Simulation summary

Compound & Space group & Case & Method & Result & experiment \\
\hline
TiV4Si3 & I4/mcm & +1.2% biaxial strain in the (001) plane & MACE-MPA-0 (machine-learned potential) & energy relative to the unstrained cell 4.624 meV/atom; mean in-plane stress, positive in tension 4.521 GPa & - \\
ordered AlTe$_{0.25}$Se$_{0.5}$S$_{0.25}$ & #156 & - & PET-MAD-S 1.6+D3(BJ) (machine-learned potential) & elastic constant C44 7.55 GPa & - \\
Sb$_{2}$Te$_{3}$ & #62 & - & PBE+D3(BJ) & volume 31.6 Å³/atom & Sb2Te3 (R-3m): volume = 31.97 Å³/atom (302 K, diffraction) \\
Mg$_{2}$PCl & #160 & +1.2% (0001) biaxial strain & HSE06@PBE & theoretical smallest direct gap 1.035 eV & - \\